Calculated properties

We ran GGA-PBE on natrite (Na2CO3) ((001) in-plane biaxial strain of -2.4%) and found that its volume per atom is 12 Å^3/atom. As measured, unstrained Na2CO3 (C2/m) has a volume of 11.56 Å³/atom (295 K, diffraction).
When Mo2SiGe3 in Pm, monoclinic (at a pressure of 10 GPa) is calculated with GGA-PBEsol, the volume per atom is 14 Å^3/atom.